O3-lithium chromite by r2SCAN+U => largest site-resolved magnetic moment 2.41 μ_B, magnetization 0.00 T, E(lowest non-FM order) − E(FM) -45 meV per magnetic atom; vs experimental value: ordered moment 2.68 μB (for Cr, give or take 0.13)
BaPb2F6 [P-62m] by HSEsol => formation energy per atom -2.90 eV per atom
Na$_2$Ni$_2$O$_4$I [P-1, triclinic] by r2SCAN => calculated energy band gap 0.00 eV
Mn$_6$RuGe [Fm-3m, cubic] by r2SCAN (remark: the magnetic order is undecided) => largest site-resolved magnetic moment 3.78 μ_B, magnetization 0.67 T, magnitude of the spin polarisation of the Fermi-level density of states 4 %, E(lowest non-FM order) − E(FM) -211 meV per magnetic atom
Li2YPt2As2 [R-3m] by r2SCAN => formation energy per atom -1.01 eV per atom
lead(II) orthovanadate [C2, monoclinic] by PBE => volume per atom 16.3 A^3/atom; vs experimental value: Pb3V2O8 (R-3m): volume 16.27 Å³/atom (diffraction)
Hf2FeBe3 [P63/mmc] by r2SCAN => formation energy per atom -0.12 eV per atom
Ir$_2$Zn$_2$In [P-3m1, trigonal] by r2SCAN => B$_0$ 147 GPa
MgGa$_2$ [P6$_3$/mmc, hexagonal] by r2SCAN => shear modulus 16 GPa, Young's modulus E 45 GPa
Ce$_2$CrMoO$_6$ [P2$_1$/c, monoclinic] by r2SCAN => volume per atom 12.3 A^3/atom
La4Mn3I [Im-3m] by PBE => magnetic moment 1.14 μB per atom
ilmenite magnesium metastannate by DD-r2SCANH with spin-orbit coupling => difference between the lowest direct and fundamental band gaps (E$_{dir}$ − E$_g$) in DD-r2SCANH 0.22 eV